{"formula": "AsB2N", "sg": "P-6m2, no. 187", "xc": "rev-vdW-DF2", "lowest optical phonon at the zone centre (negative if imaginary) [cm⁻¹]": -274.4}
{"formula": "BBaF2O3Sc", "sg": "P-62c, no. 190", "xc": "DFT (r2SCAN)", "elastic constant C13 [GPa]": 35.65, "elastic constant C33 [GPa]": 97.22, "elastic constant C44 [GPa]": 40.13}
{"formula": "C5Ge2Nb3Si4", "sg": "Cm, no. 8", "xc": "MACE-MPA-0 (machine-learned potential)", "remark": "without LO-TO splitting", "highest zone-center phonon frequency [cm⁻¹]": 687}
{"formula": "CdZnS2", "sg": "P-4m2", "case": "on the lattice of CdZnSe2", "xc": "DFT (r2SCAN)", "shear modulus (Hill average) [GPa]": 24.17, "Young's modulus (Hill average) [GPa]": 58.91, "elastic constant C11 [GPa]": 70.59, "elastic constant C12 [GPa]": 8.66, "elastic constant C13 [GPa]": 24.00}
{"formula": "HfZrO4", "sg": "P-4m2", "case": "+3.6% uniaxial strain along [001], other dimensions held", "xc": "DFT (PBEsol)", "lowest optical phonon at the zone centre (negative if imaginary) [cm⁻¹]": 60.47, "mean electronic relative permittivity": 5.283}
{"formula": "ordered In0.5GaAl0.5O3", "sg": "R3, no. 146", "xc": "revPBE+D3(BJ)", "calculated band gap [eV]": 2.79}
{"formula": "NaTlZn2F6", "sg": "Pmm2", "xc": "DFT (PBEsol)", "mean electron effective mass [electron masses]": 0.62}
{"formula": "Cl3Mn", "case": "two-dimensional crystal, with the lattice vectors of TiCl3", "xc": "hybrid DFT (HSE06)", "largest spin moment on one atom [μB]": 4.067}
{"formula": "ordered Si0.5Ge0.125Sn0.375", "sg": "P2, no. 3", "case": "shear strain of +2.25% between the [001] and [010] directions", "xc": "TPSS", "density of states within about 0.2 eV of the Fermi level [states/eV per atom]": 0.032, "energy relative to the unstrained cell [meV/atom]": 1.865, "shear stress [GPa]": 1.030}
{"formula": "tetragonal CsO2", "sg": "I4/mmm", "xc": "DFT (r2SCAN)", "remark": "without LO-TO splitting", "highest zone-center phonon frequency [cm⁻¹]": 1192, "measured": "highest zone-centre phonon 1137 cm⁻¹ (300 K, Raman)"}
{"formula": "CdCl2-type Cl2Co", "case": "(0001) plane strained biaxially by -2.25%, remaining dimensions unchanged", "xc": "DFT (LDA)", "net magnetic moment [μB per atom]": 1.00}
{"formula": "ordered K0.5Rb0.5AlGeO4", "sg": "P3, no. 143", "case": "+2% equibiaxial strain in (0001)", "xc": "DFT (PBEsol)", "energy relative to the unstrained cell [meV/atom]": 3.575, "mean in-plane stress, positive in tension [GPa]": 1.977}